{"compound": "Fe2Rh9Pd", "space_group": "#123", "method": "DFT (r2SCAN)", "number of electrons in occupied 3d states per Fe atom": 6.4, "centre of gravity of the occupied Fe 3d states with respect to the Fermi energy [eV]": -3.62, "number of electrons in occupied 4d states per Rh atom": 8.2, "centre of gravity of the occupied Rh 4d states with respect to the Fermi energy [eV]": -2.82, "number of electrons in occupied 4d states per Pd atom": 9.1, "centre of gravity of the occupied Pd 4d states with respect to the Fermi energy [eV]": -3.40}
{"compound": "PuNiIr", "space_group": "#74", "method": "DFT (r2SCAN)", "shortest Ni–Ni distance [angstrom]": 2.55, "first-neighbor distance r(Ni–Ir) [angstrom]": 2.59, "first-neighbor distance r(Pu–Ni) [angstrom]": 3.00}
{"compound": "Rb3La2PuSe6", "space_group": "#12", "method": "r2SCAN+rVV10", "Pu-site μ_spin magnitude (incl. SOC) [μ_B]": 4.67, "total spin moment M_spin with spin–orbit coupling (SOC) [μB per formula unit]": 4.86}
{"compound": "Y3Rh8Sb4", "space_group": "#225", "method": "DFT (r2SCAN)", "shear modulus [GPa]": 41.9, "Young's modulus [GPa]": 116, "lateral contraction ratio ν": 0.38, "ρ_calc [g/cm^3]": 9.70, "bulk modulus of elasticity [GPa]": 159, "A^U": 0.76}
{"compound": "VFe4Au", "space_group": "#216", "method": "DFT (r2SCAN)", "real dielectric function ε1(633 nm)": 0.46, "imaginary part of the dielectric function at 633 nm": 22}
{"compound": "Y6Ag5", "space_group": "#71", "method": "DFT (r2SCAN)", "worst-axis resistivity scaling figure of merit ρ0 × λ [×10⁻¹⁶ Ω m²]": 33.9}
{"compound": "TaNb2Ge", "space_group": "#82", "method": "DFT (r2SCAN)", "number of electrons in occupied 4p states per Ge atom": 3.0, "centre of gravity of the occupied Ge 4p states with respect to the Fermi energy [eV]": -3.57}
{"compound": "Mg3Ag2Zn2Ga4", "space_group": "#164", "method": "DFT (r2SCAN)", "formation energy per atom [eV/atom]": -0.07}
{"compound": "GeIrO4", "space_group": "#65", "method": "DFT (r2SCAN)", "Ir-site μ_spin magnitude (incl. SOC) [μ_B]": 0.28}
{"compound": "C16H9NO6", "space_group": "#7", "method": "DFT (r2SCAN)", "bandgap (r2SCAN, SOC not included) [eV]": 1.81}
{"compound": "La2CrO6", "space_group": "#15", "measured": "band gap = 2.39 eV (powder, diffuse reflectance absorption edge)", "method": "hybrid DFT (HSE06)", "calculated smallest direct band-gap energy Eg,dir [eV]": 3.31, "calculated band gap with SOC [eV]": 3.30}
{"compound": "C16H14CoN2O5", "space_group": "P-1", "method": "r2SCAN+rVV10", "main component Vzz of the EFG tensor at Co [×10²¹ V/m²]": 12.3, "EFG asymmetry (Co)": 0.41, "Co quadrupolar coupling magnitude [MHz]": 124, "highest pure quadrupole resonance frequency of cobalt [MHz]": 26.2}